First-principles data

trigonal NaCu₂LaP₂ (P3̄m1) by PET-OMAD-S (machine-learned potential) -> formation enthalpy -0.73 eV atom⁻¹
trigonal V₂W₄C₃N₃ (P3m1), lattice parameters set to Nb₂W₄C₃N₃ values by PBEsol -> single-crystal elastic constant C33 659.2 GPa, single-crystal elastic constant C44 169.6 GPa, Poisson's ratio ν_H in the Hill approximation 0.199, longitudinal acoustic velocity (polycrystalline average) 6.644 km s⁻¹, speed of sound (shear waves, polycrystal) 4.072 km s⁻¹, Θ_D (elastic) 612.3 K
rhombohedral CoAg (R3̄m), at 8 GPa by r²SCAN -> net magnetization 0.93 μB per atom
Be2Hf (P6/mmm), +2.25% uniaxial strain along [11-20] by LDA -> volume 12.7 A^3/atom
monoclinic WCr₁₀ (C2/m), under biaxial strain of -0.5% in the (010) plane by PBEsol -> volume 11.5 A^3/atom
AgTeS2 (Pmn21) by PBEsol -> B_0 34 GPa
rhombohedral FeB₂ (R3̄m) by PBEsol -> formation enthalpy -0.22 eV atom⁻¹
orthorhombic W₂MoCo₃ (Pmm2), at 3 GPa by r²SCAN -> length of lattice vector a 2.663 Å, unit-cell edge length b 3.524 Å, unit-cell parameter c 8.209 Å, ρ_calc 13.80 g/cm3, mean distance to the closest neighbouring atom 2.536 Å, minimum first-shell distance around Mo 2.592 Å
orthorhombic Ru₃Ir₄Co (Amm2), +3% uniaxial deformation along [100] by r²SCAN -> near-Fermi-level density of states (DOS, window half-width ≈ 0.2 eV) 1.082 states/eV per atom, total energy per atom referenced to zero strain 15.61 meV/atom, σ_uniaxial (tensile > 0) 11.94 GPa
BaRu2BiP (I4mm) by PET-OMAD-S (machine-learned potential) (remark: without LO-TO splitting) -> ω_max(Γ) 373 cm^-1
triclinic C₁₂H₄P₂Se₂ (P1̄) by r2SCAN+D3(BJ) -> volume 14.4 A^3/atom
AgVS2 (P63/mmc) by r²SCAN -> formation enthalpy -0.72 eV atom⁻¹
monoclinic PtCoAl (C2/m) by PBEsol -> net magnetization 0.35 μB per atom
triclinic C₁₆H₁₁ClO (P1), +0.75% uniaxial deformation along [010] by HISS -> computed E_gap 3.39 eV
monoclinic HfTaSnSe₆ (Cm), at 3 GPa by HSE06+D3(BJ) -> near-Fermi-level density of states (DOS, window half-width ≈ 0.2 eV) 0.151 states/eV per atom
orthorhombic Hf₂MoCoIr₂Si₃ (Amm2) by PBEsol -> volume 14.5 A^3/atom
rhombohedral Y₃Ni₃Zn₂N₂ (R3̄m) by HSE06 -> volume 15.8 A^3/atom
monoclinic Ba₂YInAg₂S₂Se₄ (C2/m), +0.75% uniaxial deformation along [100] by MACE-MPA-0 (machine-learned potential) -> total energy per atom referenced to zero strain 0.224 meV/atom, σ_uniaxial (tensile > 0) 0.364 GPa
monoclinic Ca₂Sn₄BiSb₃ (Pm) by MGGAC -> near-Fermi-level density of states (DOS, window half-width ≈ 0.2 eV) 0.328 states/eV per atom
trigonal Mg₃Zn₃S₄Se₂ (P3m1) by HSE06 -> computed minimum direct band gap 3.078 eV, reciprocal of the direction-averaged inverse hole effective mass 0.485 m₀
tetragonal MnFe₃S₄ (P4̄2m) by AM05 -> near-Fermi-level density of states (DOS, window half-width ≈ 0.2 eV) 0.756 states/eV per atom, near-E_F spin polarization -22.42 %, largest on-site spin moment 1.111 Bohr magnetons
trigonal Ti₂N₂Te (P3̄m1) by HSE06 -> formation enthalpy -1.26 eV atom⁻¹
orthorhombic Fe₂PtNiSi₄ (Amm2) by r²SCAN -> formation enthalpy -0.29 eV atom⁻¹
orthorhombic CsNa₅As₂ (Immm) by r²SCAN -> B_0 16 GPa
C7H5NO5 (P-1), +1.5% biaxial strain in the (001) plane by HSE06+D3 -> length of lattice vector a 5.153 Å, unit-cell edge length b 8.945 Å, unit-cell parameter c 9.244 Å, ρ_calc 1.690 g/cm3, mean distance to the closest neighbouring atom 1.151 Å, minimum first-shell distance around H 0.985 Å; vs measured: C7H5NO5 (P-1): a = 5.123, b = 8.776, c = 9.268 Å (120 K, X-ray diffraction, on the paper's own axes)
MgNi2O4 (Fd-3m) by HSEsol -> net magnetization 0.29 μB per atom
tetragonal PbSnSeTe (P4mm), +1.5% uniaxial deformation along [001] by r²SCAN (remark: doubtful: the gap is so narrow that the bands may be crossed or inverted) -> computed E_gap 0.13 eV
Ni3Te4 (C2/m) by r²SCAN -> mean Ni-site bond distance (CN = 6) 2.631 Å
cubic CuInSn (F4̄3m), uniaxial ε_[100] = +2%, ε_⊥ = 0 by PET-MAD-S 1.6 (machine-learned potential) -> total energy per atom referenced to zero strain 2.288 meV/atom, σ_uniaxial (tensile > 0) 1.700 GPa
Kr (P63/mmc), at 1.5 GPa by MS2 -> electron effective mass 0.44 m₀; vs measured: Kr (solid, Fm-3m) at ambient pressure: electron mass 0.5 m_e (from Wannier series of methyl iodide impurity, impurity absorption spectra)
MnPt2Pd8 (C2/m), no spin by PBEsol -> volume 14.3 A^3/atom
trigonal TiMo₃Se₂Te₆ (P3m1), under biaxial strain of -1.5% in the (0001) plane by LDA -> near-Fermi-level density of states (DOS, window half-width ≈ 0.4 eV) 0.304 states/eV per atom